Computed values

[PBE+D3(BJ)] HgCdSbF [#187]: ρ_calc = 7.020 g/cm^3, mean NN distance = 2.704 Å, lattice parameter along the a axis = 4.683 Å, lattice parameter c = 5.652 Å, average nearest-neighbor distance at the 5-coordinate Sb site = 2.753 Å
[SevenNet-l3i5 (machine-learned potential)] MoSiC2 [P63mc], -1% biaxial strain in the (0001) plane: average volume per atom = 11.4 Å³ per atom
[EAM (force field)] FePd [#166]: average volume per atom = 13.3 Å³ per atom
[PBE] CuNd2O4 [#139]: average volume per atom = 13.0 Å³ per atom [expt.: volume = 13.53 Å³/atom (diffraction)]
[MACE-MPA-0 (machine-learned potential)] Na6AsPSe8 [#81], (001) in-plane biaxial strain of +0.75% (remark: doubtful): average volume per atom = 26.1 Å³ per atom
[optB88-vdW] MgAl [R-3m] (remark: doubtful): mean carrier speed at the Fermi energy = 12.60 10⁵ m/s
[MACE-MPA-0+D3(BJ) (machine-learned potential)] InLiO2 [#92]: average volume per atom = 13.6 Å³ per atom
[r²SCAN] wurtzite AlN [P63mc], on the lattice of WN: lowest Γ-point phonon frequency excluding acoustic modes (imaginary reported as negative) = 106.8 cm⁻¹
[HSE06] Zn3Hg2S4Se [#160], lattice fixed to that of Cd2Zn3S4Se: theoretical band gap Eg = 1.41 eV
[PBE+D3] AsSbSeTe2 [Imm2]: theoretical band gap Eg = 0.00 eV
[PBEsol] Ni4CoSi10 [#166]: density of states N(E) averaged over approximately EF ± 0.4 eV = 0.228 states/eV per atom
[HSE06] InN: theoretical lowest direct band-gap energy E_dir = 0.564 eV [expt.: band gap = 0.7 eV (photoluminescence)]